Relaxed structures from a DFT study of Ga on La's site in LaAlO3 (R-3c)

They can include metastable forms and reference structures, such as a clean host or a free molecule. Learned potentials proposed many of the starting structures, and made any amorphous part.

A periodic cell (Al16GaLa15O48, charge -1, net moment 1 μB), relaxed in HSE06:
80
Lattice="-5.3688 3.0997 8.7405 -5.3688 -3.0997 -8.7405 0 -6.1993 8.7405" pbc="T T T"
Ga -5.033 -3.704 -5.326
Al -7.995 -1.579 -4.405
Al -2.717 -1.58 -4.384
O -5.106 -4.561 -3.449
O -6.794 -2.403 -3.219
O -4.034 -2.085 -3.142
Al -5.343 -3.088 -2.224
O -6.617 -4.113 -1.21
La -5.351 -6.234 -1.087
O -3.943 -3.797 -1.115
La -8.041 -1.564 -1.119
La -2.661 -1.562 -1.101
O -5.568 -1.623 -1.01
Al -5.346 -0.021 -0.008
O -5.192 -7.689 0.965
O -6.742 -5.547 1.04
O -7.795 -3.085 1.022
O -9.446 -0.961 1.042
O -1.472 -0.652 0.976
O -4.06 -5.286 1.115
La -5.318 -3.144 1.076
O -2.472 -3.118 1.055
O -4.105 -0.949 1.093
O -6.782 -0.56 1.164
Al -8.022 -1.583 2.149
Al -5.36 -6.258 2.184
Al -2.625 -1.538 2.161
O -6.724 -6.996 3.219
O -9.326 -2.537 3.194
O -3.889 -2.512 3.249
O -1.17 -2.164 3.22
O -3.929 -6.794 3.286
La -8.008 -4.722 3.255
La -2.694 -4.684 3.261
O -5.53 -4.65 3.262
O -6.618 -2.187 3.278
La -5.322 -0.009 3.253
O -2.892 -0.025 3.276
O -8.386 -0.104 3.353
Al -5.332 -3.121 4.357
La -5.373 -6.271 5.4
O -7.884 -6.18 5.425
O -2.413 -6.176 5.383
O -4.087 -4.058 5.439
O -5.144 -1.564 5.426
La -2.64 -1.511 5.411
O -6.758 0.594 5.405
O -9.462 -4.007 5.45
O -6.764 -3.723 5.479
O -1.403 -3.645 5.479
La -7.986 -1.584 5.479
O -4.067 0.902 5.478
Al -8.034 -4.676 6.548
Al -2.667 -4.672 6.531
Al -5.34 -0.034 6.531
O -3.935 -5.66 7.573
O -9.307 -5.623 7.605
O -6.614 -5.324 7.638
O -1.234 -5.304 7.594
La -5.329 -3.161 7.64
O -6.619 -0.982 7.588
O -3.931 -0.67 7.643
O -5.532 1.498 7.63
O -8.219 -3.157 7.665
O -2.876 -3.167 7.681
Al -8.028 -1.588 8.726
Al -2.657 -1.578 8.712
Al -5.363 3.075 8.755
La -8.11 -4.682 9.84
O -5.101 -4.639 9.764
O -6.75 -2.495 9.796
La -5.359 -0.017 9.791
La -2.591 -4.697 9.864
O -4.065 -2.141 9.885
Al -5.358 -3.139 10.902
O -6.671 -4.142 11.909
O -3.988 -3.773 12.035
O -5.583 -1.622 12.052
Al -5.355 -0.071 13.092
La -5.329 -3.156 14.201

A periodic cell (Al16GaLa15O48, charge -2), relaxed in HSE06:
80
Lattice="-5.3688 3.0997 8.7405 -5.3688 -3.0997 -8.7405 0 -6.1993 8.7405" pbc="T T T"
Al -5.368 -3.1 -8.723
Ga -5.372 -3.111 -5.461
Al -8.032 -1.558 -4.382
Al -2.698 -1.565 -4.381
O -5.199 -4.703 -3.208
O -6.834 -2.435 -3.206
O -4.056 -2.148 -3.198
Al -5.367 -3.102 -2.208
La -5.373 -6.198 -1.097
O -6.631 -4.035 -1.096
O -3.94 -3.728 -1.086
La -8.052 -1.55 -1.094
O -5.549 -1.56 -1.077
La -2.679 -1.554 -1.095
O -5.198 -7.687 1.004
O -9.426 -0.937 1.014
O -1.47 -0.657 1.016
O -6.807 -5.568 1.08
O -4.119 -5.25 1.103
O -7.861 -3.092 1.086
La -5.37 -3.102 1.09
O -2.503 -3.106 1.069
O -4.119 -0.937 1.096
O -6.783 -0.61 1.089
Al -5.372 -6.221 2.19
Al -8.068 -1.537 2.19
Al -2.663 -1.548 2.189
O -6.688 -7.026 3.266
O -3.913 -6.782 3.273
La -8.04 -4.672 3.274
O -5.55 -4.648 3.28
La -2.672 -4.631 3.276
O -9.291 -2.524 3.266
O -3.954 -2.493 3.259
O -1.324 -2.296 3.275
O -6.618 -2.185 3.271
O -8.106 -0.008 3.284
La -5.391 -0.001 3.274
O -2.907 -0.011 3.283
Al -5.368 -3.102 4.371
Al -0.006 -3.082 4.36
La -5.368 -6.258 5.423
O -2.486 -6.193 5.446
La -8.102 -1.527 5.422
La -2.636 -1.527 5.419
O -7.871 -6.181 5.46
O -4.128 -4.051 5.46
O -9.486 -4.037 5.453
O -6.809 -3.686 5.471
O -1.436 -3.722 5.481
O -5.154 -1.546 5.45
O -6.786 0.618 5.47
O -4.115 0.943 5.463
Al -2.691 -4.657 6.554
Al -8.053 -4.643 6.555
Al -5.361 -0.008 6.553
O -9.312 -5.587 7.626
O -3.934 -5.603 7.634
O -6.615 -5.261 7.644
O -1.256 -5.279 7.635
La -5.367 -3.102 7.645
O -6.618 -0.955 7.635
O -3.934 -0.619 7.644
O -5.545 1.537 7.645
O -8.251 -3.111 7.656
O -2.883 -3.111 7.656
Al -5.36 -6.197 8.735
Al -8.053 -1.561 8.736
Al -2.693 -1.548 8.737
O -5.153 -4.641 9.819
O -6.811 -2.503 9.831
O -4.129 -2.138 9.839
La -8.101 -4.682 9.867
La -2.637 -4.682 9.869
La -5.368 0.053 9.87
Al -5.368 -3.102 10.919
O -6.616 -4.033 12.01
O -3.949 -3.725 12.018
O -5.548 -1.572 12.031
La -5.369 -3.103 14.199

A periodic cell (Al16GaLa15O48, charge +1, net moment 1 μB), relaxed in HSE06:
80
Lattice="-5.3688 3.0997 8.7405 -5.3688 -3.0997 -8.7405 0 -6.1993 8.7405" pbc="T T T"
Ga -5.053 -2.756 -4.837
Al -8.007 -1.613 -4.347
O -5.304 -4.302 -3.685
O -4.202 -1.99 -3.26
O -6.895 -2.355 -3.041
Al -5.437 -3.082 -2.121
O -3.954 -3.863 -1.289
La -2.744 -1.569 -1.166
O -6.599 -4.16 -1.116
La -8.066 -1.543 -1.061
La -5.336 -6.244 -1.043
O -5.493 -1.662 -0.896
Al -2.698 -4.643 -0.011
Al -5.372 0.009 0.025
O -5.135 -7.667 0.943
O -2.615 -2.97 0.9
O -7.837 -3.066 1.015
O -9.41 -0.904 0.966
O -4.153 -5.176 1.098
La -5.395 -3.092 1.139
O -4.037 -0.757 1.149
O -6.841 -5.621 1.244
O -6.772 -0.551 1.244
O -1.352 -0.645 1.17
Al -5.309 -6.257 2.199
Al -2.719 -1.59 2.229
Al -8.146 -1.537 2.18
O -9.372 -2.58 3.136
O -3.808 -6.765 3.198
La -8.101 -4.616 3.242
O -4.051 -2.53 3.182
O -1.376 -2.457 3.16
La -2.669 -4.623 3.283
O -6.731 -2.185 3.321
La -5.306 -0.025 3.297
O -6.283 -7.571 3.376
O -5.598 -4.754 3.39
O -2.847 -0.145 3.431
O -8.589 -0.002 3.356
Al -0.017 -3.044 4.3
Al -2.645 -7.667 4.351
Al -5.389 -3.088 4.386
O -7.904 -6.089 5.276
O -2.456 -6.11 5.389
O -5.201 -1.484 5.385
La -5.422 -6.072 5.5
O -4.066 -3.927 5.478
O -9.446 -3.758 5.524
La -8.051 -1.582 5.451
La -2.673 -1.537 5.488
O -6.88 0.641 5.466
O -4.164 1.003 5.478
O -6.741 -3.685 5.565
O -1.353 -3.617 5.57
Al -5.39 -0.001 6.547
Al -8.053 -4.626 6.553
Al -2.679 -4.631 6.571
O -9.365 -5.596 7.5
O -3.985 -5.621 7.57
O -6.675 -5.427 7.609
O -6.639 -0.975 7.603
O -3.935 -0.672 7.598
O -1.316 -5.375 7.692
La -5.369 -3.079 7.667
O -5.61 1.507 7.71
O -8.166 -3.188 7.787
O -2.867 -3.171 7.761
Al -10.673 -6.176 8.732
Al -2.693 -1.567 8.757
O -5.229 -4.543 9.701
La -2.691 -4.66 9.827
La -5.404 0.038 9.819
La -8.04 -4.641 9.859
O -6.817 -2.345 9.942
O -4.135 -2.093 9.869
Al -5.35 -3.1 10.921
O -3.793 -3.849 11.882
O -6.566 -4.147 11.976
O -5.466 -1.693 12.187
La -5.348 -3.065 14.212

A periodic cell (Al16GaLa15O48, charge +2), relaxed in DD-RSH-CAM:
80
Lattice="-5.3688 3.0997 8.7405 -5.3688 -3.0997 -8.7405 0 -6.1993 8.7405" pbc="T T T"
Ga -6.085 -3.095 -5.386
O -4.131 -2.961 -4.816
O -6.704 -2.648 -3.492
O -4.121 -2.3 -3.523
O -5.096 -4.802 -3.092
Al -5.406 -3.202 -2.204
O -5.527 -1.539 -1.254
La -5.37 -6.232 -1.075
O -6.669 -4.005 -1.134
O -3.93 -3.629 -1.057
La -8.045 -1.55 -1.114
La -2.635 -1.52 -1.055
Al -8.03 -4.677 -0.006
O -5 -7.647 0.983
O -6.73 -5.621 1.05
O -9.275 -0.913 1.003
O -3.979 -0.908 0.967
O -4.024 -5.184 1.123
O -7.783 -3.173 1.064
La -5.312 -3.13 1.051
O -2.366 -3.023 1.125
O -6.708 -0.648 1.196
O -1.201 -0.487 1.406
Al -8.022 -1.732 2.063
Al -5.295 -6.241 2.165
Al -2.673 -1.524 2.193
O -6.547 -7.351 3.184
La -2.675 -4.586 3.244
O -9.286 -2.54 3.18
O -3.988 -2.447 3.19
O -3.878 -6.64 3.348
La -8.062 -4.663 3.261
O -5.616 -4.638 3.252
La -5.325 0.001 3.276
O -2.912 0.014 3.265
O -6.729 -2.067 3.357
O -1.22 -1.95 3.452
Al -2.644 -7.555 4.375
Al -10.689 -3.059 4.384
Al -5.373 -3.089 4.362
Al -2.713 1.539 4.375
O -6.853 0.584 5.29
O -7.773 -6.262 5.432
La -5.356 -6.136 5.42
O -9.382 -4.082 5.361
O -4.034 -4.004 5.371
O -6.712 -3.764 5.512
O -1.359 -3.792 5.499
La -8.072 -1.614 5.481
La -2.698 -1.627 5.512
O -5.155 -1.549 5.456
O -4.074 0.932 5.537
O -2.476 -6.236 5.554
Al -8.027 -4.668 6.532
Al -2.675 -4.653 6.565
Al -5.368 -0.018 6.56
O -9.347 -5.6 7.53
O -4.001 -5.525 7.572
O -8.239 -3.103 7.631
La -5.359 -3.093 7.646
O -2.86 -3.096 7.627
O -6.669 -0.906 7.568
O -6.681 -5.302 7.705
O -3.98 -0.642 7.705
O -5.593 1.54 7.703
O -1.313 -5.315 7.773
Al -5.337 -6.182 8.709
Al -8.013 -1.521 8.717
Al -10.657 -6.161 8.832
La -8.01 -4.608 9.733
O -6.721 -2.453 9.748
O -5.147 -4.649 9.823
La -2.672 -4.622 9.803
La -5.308 0.014 9.842
O -4.038 -2.198 9.881
Al -5.358 -3.094 10.899
O -6.711 -4.113 11.903
O -5.602 -1.526 11.989
O -3.976 -3.719 12.079
La -5.325 -3.055 14.238

A periodic cell (Al16GaLa15O48), relaxed in DD-RSH-CAM with forces of up to 0.15 eV/Å left:
80
Lattice="-5.3688 3.0997 8.7405 -5.3688 -3.0997 -8.7405 0 -6.1993 8.7405" pbc="T T T"
Al -5.373 -3.11 -8.708
Ga -5.042 -2.743 -4.82
Al -8.005 -1.619 -4.345
O -5.31 -4.29 -3.692
O -4.206 -1.986 -3.265
O -6.893 -2.346 -3.03
Al -5.431 -3.069 -2.107
O -3.953 -3.864 -1.291
O -6.593 -4.156 -1.113
La -8.088 -1.538 -1.052
La -2.679 -1.538 -1.081
La -5.338 -6.254 -1.045
O -5.493 -1.657 -0.889
Al -2.704 -4.649 -0.007
Al -5.375 0.008 0.036
O -5.178 -7.669 0.943
O -2.658 -3.019 0.921
O -7.845 -3.068 1.009
O -9.425 -0.912 0.974
O -1.462 -0.662 1.029
O -4.16 -5.203 1.093
La -5.375 -3.081 1.152
O -4.112 -0.778 1.192
O -6.807 -0.542 1.233
O -6.847 -5.619 1.264
Al -5.309 -6.26 2.201
Al -8.156 -1.541 2.176
Al -2.655 -1.545 2.189
O -9.366 -2.585 3.139
O -1.362 -2.478 3.136
O -3.807 -6.78 3.188
La -8.1 -4.628 3.232
O -4.036 -2.527 3.208
La -2.659 -4.602 3.27
O -6.727 -2.19 3.309
La -5.291 -0.028 3.293
O -6.274 -7.561 3.399
O -5.576 -4.756 3.401
O -2.841 -0.143 3.434
O -8.587 -0.003 3.366
Al -0.019 -3.043 4.289
Al -2.64 -7.652 4.363
Al -5.385 -3.084 4.393
O -7.909 -6.082 5.28
O -2.472 -6.09 5.37
O -5.223 -1.476 5.383
La -5.412 -6.073 5.512
O -4.078 -3.918 5.511
O -9.452 -3.75 5.532
O -1.364 -3.594 5.541
La -8.054 -1.568 5.46
La -2.668 -1.528 5.475
O -6.88 0.658 5.475
O -4.15 0.995 5.458
O -6.743 -3.679 5.564
Al -5.377 0.004 6.54
Al -8.049 -4.62 6.56
Al -2.666 -4.624 6.568
O -9.344 -5.586 7.527
O -3.959 -5.622 7.599
O -6.654 -5.419 7.6
O -1.263 -5.346 7.601
O -6.636 -0.965 7.611
O -3.925 -0.696 7.579
La -5.347 -3.071 7.686
O -5.541 1.494 7.666
O -8.151 -3.183 7.786
O -2.841 -3.18 7.774
Al -2.69 -1.574 8.758
O -5.238 -4.544 9.704
La -2.646 -4.728 9.831
La -5.425 0.071 9.822
La -8.07 -4.645 9.861
O -6.82 -2.353 9.944
O -4.146 -2.083 9.861
Al -5.346 -3.105 10.919
O -3.775 -3.859 11.867
O -6.566 -4.148 11.979
O -5.444 -1.704 12.19
La -5.343 -3.067 14.232

A periodic cell (Al16GaLa15O48, charge -1, net moment 1 μB), relaxed in DD-RSH-CAM:
80
Lattice="-5.3688 3.0997 8.7405 -5.3688 -3.0997 -8.7405 0 -6.1993 8.7405" pbc="T T T"
Ga -5.008 -3.742 -5.303
Al -7.995 -1.578 -4.407
Al -2.721 -1.579 -4.384
O -5.108 -4.556 -3.454
O -6.793 -2.394 -3.22
O -4.035 -2.088 -3.145
Al -5.342 -3.081 -2.223
O -6.614 -4.105 -1.208
La -5.354 -6.237 -1.086
O -3.942 -3.8 -1.117
La -8.037 -1.563 -1.122
La -2.661 -1.557 -1.103
O -5.556 -1.621 -1.008
Al -8.024 -4.677 -0.029
Al -5.344 -0.021 -0.007
O -5.204 -7.69 0.967
O -6.741 -5.538 1.041
O -7.804 -3.084 1.026
O -9.437 -0.956 1.029
O -1.468 -0.661 0.973
O -4.06 -5.29 1.112
La -5.317 -3.143 1.076
O -2.48 -3.118 1.053
O -4.101 -0.942 1.094
O -6.776 -0.567 1.166
Al -8.018 -1.581 2.146
Al -5.361 -6.258 2.184
Al -2.621 -1.535 2.163
O -6.731 -6.982 3.22
O -9.342 -2.514 3.191
O -3.892 -2.505 3.25
O -1.176 -2.177 3.222
O -3.933 -6.796 3.283
La -8.004 -4.725 3.252
La -2.695 -4.685 3.259
O -5.518 -4.647 3.263
O -6.623 -2.195 3.278
La -5.32 -0.008 3.251
O -2.886 -0.021 3.275
O -8.382 -0.11 3.359
Al -5.33 -3.122 4.358
La -5.372 -6.274 5.4
O -7.896 -6.177 5.425
O -2.424 -6.174 5.381
O -4.082 -4.051 5.439
O -9.459 -3.999 5.444
O -5.155 -1.563 5.425
La -2.638 -1.509 5.41
O -6.758 0.6 5.41
O -6.758 -3.73 5.482
O -1.399 -3.652 5.477
La -7.977 -1.585 5.484
O -4.068 0.897 5.473
Al -8.036 -4.676 6.548
Al -2.667 -4.673 6.532
Al -5.337 -0.033 6.53
O -9.316 -5.613 7.6
O -3.939 -5.649 7.575
O -6.62 -5.331 7.639
O -1.24 -5.311 7.59
La -5.325 -3.162 7.645
O -6.619 -0.978 7.591
O -3.928 -0.672 7.641
O -5.523 1.496 7.627
O -8.216 -3.157 7.663
O -2.865 -3.165 7.679
Al -8.029 -1.59 8.728
Al -5.364 3.075 8.755
La -8.114 -4.685 9.848
O -5.111 -4.64 9.766
O -6.751 -2.493 9.8
La -5.361 -0.016 9.792
La -2.59 -4.702 9.865
O -4.064 -2.146 9.881
Al -5.359 -3.141 10.901
O -6.675 -4.141 11.912
O -3.995 -3.777 12.034
O -5.576 -1.625 12.051
Al -5.362 -0.083 13.091
La -5.334 -3.158 14.202

A periodic cell (Al16GaLa15O48, charge -2), relaxed in DD-RSH-CAM:
80
Lattice="-5.3688 3.0997 8.7405 -5.3688 -3.0997 -8.7405 0 -6.1993 8.7405" pbc="T T T"
Al -5.368 -3.1 -8.724
Ga -5.371 -3.109 -5.461
Al -8.032 -1.557 -4.381
Al -2.697 -1.565 -4.381
O -5.21 -4.705 -3.205
O -6.831 -2.427 -3.204
O -4.05 -2.156 -3.196
Al -5.366 -3.101 -2.207
La -5.373 -6.198 -1.095
O -6.635 -4.029 -1.095
O -3.943 -3.735 -1.086
La -8.051 -1.552 -1.095
O -5.54 -1.558 -1.078
La -2.678 -1.554 -1.096
O -5.208 -7.686 1.003
O -9.42 -0.931 1.012
O -1.467 -0.667 1.013
O -6.805 -5.561 1.08
O -4.115 -5.257 1.102
O -7.87 -3.093 1.086
La -5.372 -3.102 1.089
O -2.512 -3.108 1.07
O -4.115 -0.93 1.095
O -6.779 -0.616 1.087
Al -5.372 -6.22 2.189
Al -8.066 -1.537 2.19
Al -2.664 -1.549 2.189
O -6.695 -7.012 3.267
O -3.915 -6.786 3.273
La -8.039 -4.672 3.274
O -5.541 -4.647 3.279
La -2.672 -4.634 3.275
O -9.294 -2.518 3.267
O -3.958 -2.486 3.261
O -1.33 -2.307 3.275
O -6.62 -2.192 3.271
O -8.09 -0.008 3.283
La -5.391 -0.001 3.275
O -2.9 -0.01 3.282
Al -5.369 -3.102 4.371
Al -0.007 -3.084 4.361
La -5.368 -6.259 5.421
O -2.495 -6.194 5.447
La -8.101 -1.527 5.422
La -2.639 -1.525 5.422
O -7.88 -6.181 5.462
O -9.482 -4.031 5.454
O -4.124 -4.044 5.46
O -6.804 -3.695 5.47
O -1.434 -3.729 5.48
O -5.164 -1.547 5.451
O -6.781 0.624 5.471
O -4.111 0.936 5.463
Al -2.692 -4.657 6.554
Al -8.052 -4.642 6.555
Al -5.36 -0.008 6.553
O -9.314 -5.579 7.626
O -3.938 -5.594 7.636
O -6.618 -5.268 7.644
O -1.261 -5.285 7.635
La -5.368 -3.099 7.645
O -6.622 -0.947 7.636
O -3.938 -0.625 7.644
O -5.536 1.537 7.644
O -8.242 -3.11 7.655
O -2.875 -3.111 7.655
Al -5.36 -6.197 8.735
Al -8.053 -1.561 8.736
Al -2.693 -1.548 8.736
O -5.163 -4.641 9.82
O -6.807 -2.496 9.831
O -4.124 -2.147 9.838
La -8.104 -4.681 9.869
La -2.636 -4.682 9.87
La -5.368 0.05 9.868
Al -5.368 -3.102 10.919
O -6.618 -4.026 12.011
O -3.953 -3.731 12.018
O -5.539 -1.572 12.029
La -5.37 -3.104 14.199

A periodic cell (Al16GaLa15O48, charge +1, net moment 1 μB), relaxed in DD-RSH-CAM:
80
Lattice="-5.3688 3.0997 8.7405 -5.3688 -3.0997 -8.7405 0 -6.1993 8.7405" pbc="T T T"
Ga -5.042 -2.751 -4.818
Al -8.008 -1.625 -4.344
O -5.305 -4.299 -3.68
O -4.198 -1.991 -3.258
O -6.89 -2.354 -3.041
Al -5.441 -3.08 -2.116
O -3.962 -3.861 -1.286
La -2.748 -1.571 -1.176
O -6.605 -4.15 -1.115
La -8.064 -1.542 -1.064
La -5.337 -6.242 -1.048
O -5.486 -1.661 -0.894
Al -2.698 -4.638 -0.011
Al -5.37 0.009 0.027
O -5.137 -7.665 0.933
O -2.609 -2.959 0.899
O -7.848 -3.067 1.01
O -9.405 -0.893 0.959
O -4.142 -5.179 1.101
La -5.399 -3.096 1.14
O -6.833 -5.616 1.244
O -4.029 -0.751 1.151
O -6.768 -0.558 1.246
O -1.342 -0.634 1.192
Al -5.304 -6.263 2.196
Al -2.735 -1.6 2.248
Al -8.154 -1.537 2.177
O -9.378 -2.577 3.13
O -3.811 -6.777 3.195
La -8.104 -4.617 3.241
O -4.063 -2.533 3.182
O -1.387 -2.468 3.164
La -2.667 -4.624 3.283
O -6.739 -2.197 3.318
La -5.308 -0.025 3.301
O -6.277 -7.58 3.379
O -5.59 -4.759 3.392
O -2.858 -0.157 3.443
O -8.586 -0.001 3.364
Al -2.642 -7.661 4.349
Al -0.021 -3.042 4.292
Al -5.391 -3.089 4.389
O -7.903 -6.09 5.274
O -2.461 -6.106 5.385
La -8.054 -1.582 5.449
O -5.212 -1.482 5.384
La -5.424 -6.071 5.499
O -4.064 -3.919 5.482
O -9.442 -3.756 5.516
La -2.673 -1.541 5.494
O -6.877 0.656 5.464
O -4.159 1 5.487
O -6.737 -3.691 5.565
O -1.347 -3.622 5.57
Al -8.051 -4.623 6.551
Al -2.675 -4.632 6.572
Al -5.391 0.004 6.55
O -9.362 -5.589 7.492
O -3.99 -5.613 7.569
O -6.676 -5.428 7.609
O -6.648 -0.971 7.595
O -3.944 -0.681 7.603
O -1.315 -5.382 7.689
La -5.37 -3.074 7.666
O -5.608 1.506 7.719
O -8.163 -3.185 7.783
O -2.859 -3.173 7.763
Al -10.657 -6.168 8.711
Al -2.695 -1.567 8.754
O -5.235 -4.544 9.702
La -2.705 -4.646 9.82
La -5.403 0.033 9.82
La -8.036 -4.643 9.859
O -6.809 -2.336 9.935
O -4.126 -2.111 9.868
Al -5.353 -3.1 10.919
O -3.795 -3.863 11.885
O -6.572 -4.137 11.975
O -5.46 -1.695 12.179
La -5.342 -3.065 14.205

A periodic cell (Al16GaLa15O48, charge -1, atomic moments summing to 0.8 μB), relaxed in r2SCAN:
80
Lattice="-5.3688 3.0997 8.7405 -5.3688 -3.0997 -8.7405 0 -6.1993 8.7405" pbc="T T T"
Ga -5.018 -2.51 -5.33
Al -5.372 -6.135 -4.404
Al -8.01 -1.561 -4.386
O -4.218 -2.16 -3.447
O -5.279 -4.682 -3.222
O -6.894 -2.431 -3.149
Al -5.389 -3.085 -2.225
O -3.882 -3.692 -1.207
La -5.361 -6.178 -1.12
La -8.05 -1.524 -1.102
O -5.451 -1.519 -1.114
La -2.66 -1.514 -1.088
O -6.563 -3.991 -1.016
Al -5.351 -9.279 0.017
Al -8.046 -4.62 -0.008
Al -2.674 -4.612 -0.028
O -5.202 -7.696 1.039
O -4.151 -5.226 1.026
O -2.585 -3.064 1.04
O -9.422 -0.924 0.98
O -1.465 -0.668 0.973
O -7.887 -3.079 1.09
La -5.36 -3.038 1.076
O -4.112 -0.854 1.111
O -6.782 -0.605 1.06
O -6.845 -5.574 1.159
Al -5.355 -6.156 2.148
Al -8.091 -1.506 2.163
Al -2.637 -1.513 2.184
O -3.895 -6.831 3.194
O -1.33 -2.342 3.223
O -8.248 0.065 3.224
O -6.474 -7.188 3.346
La -8.062 -4.602 3.252
O -5.509 -4.64 3.279
La -2.645 -4.574 3.252
O -9.286 -2.475 3.271
O -3.961 -2.444 3.259
O -6.633 -2.134 3.255
La -5.334 0.015 3.26
O -2.863 -0.006 3.287
Al -5.368 -3.058 4.358
O -2.561 -6.188 5.449
O -7.898 -6.148 5.403
O -1.426 -3.756 5.429
O -6.793 -3.693 5.432
La -8.113 -1.534 5.413
O -5.204 -1.509 5.439
La -2.625 -1.517 5.402
O -4.163 0.978 5.387
La -5.38 -6.126 5.482
O -9.471 -3.954 5.474
O -4.114 -3.978 5.473
O -6.864 0.628 5.478
Al -8.04 -4.608 6.531
Al -2.672 -4.619 6.548
Al -5.358 0.028 6.532
O -9.288 -5.522 7.625
O -6.596 -5.264 7.593
O -1.232 -5.267 7.61
O -8.17 -3.072 7.644
O -2.795 -3.068 7.638
La -5.331 -3.032 7.638
O -3.885 -0.598 7.577
O -5.503 1.583 7.599
O -3.913 -5.519 7.66
O -6.573 -0.89 7.677
Al -5.348 -6.159 8.726
La -2.635 -4.683 9.843
La -8.045 -4.636 9.791
O -5.227 -4.596 9.796
O -4.153 -2.118 9.766
O -6.836 -2.43 9.881
La -5.378 0.102 9.863
Al -5.341 -3.069 10.902
O -3.832 -3.722 11.913
O -6.558 -4.002 12.049
O -5.455 -1.567 12.036
Al -7.999 -4.602 13.092
La -5.344 -3.042 14.202
